Formula, Space group, System, Functional, Volume [Å³/atom], measured
Sc2InN3, P-3m1, spin-restricted, r2SCAN, 11.8, -
Ti6IrCu, Pm-3, -, r2SCAN, 15.6, -
Cu2NiWO5, P-1, -, r2SCAN+U, 11.5, -
InSbTe3, P2_1/m, -, r2SCAN+rVV10, 32.2, -
GaTiAsO6, P-31c, -, r2SCAN+rVV10, 9.4, -
HfSn, P213, -, PBEsol, 21.9, volume 21.88 Å³/atom (diffraction)
Mn2NF, P4/nmm, -, r2SCAN, 10.8, -
ZrCoRh2, P4/mmm, -, PBEsol, 14.2, -
Mo(N3)3, Pm-3m, -, PBEsol, 25.7, -
wurtzite InSb, P6_3mc, -, r2SCAN+rVV10, 34.7, InSb (F-43m): volume 33.98 Å³/atom (diffraction)
Th5Pt4Cd, Pbam, -, r2SCAN, 25.0, -
LuCuO3, Pnma, -, r2SCAN+U, 10.9, -
Ga2SiS5, P-1, -, r2SCAN+rVV10, 26.2, -
ZrSi6, I4_1/amd, -, r2SCAN, 18.8, -
ScSbS3, Pnma, -, r2SCAN+rVV10, 23.0, -
LiFe3Ni3SiP3, P-6m2, -, r2SCAN, 11.9, -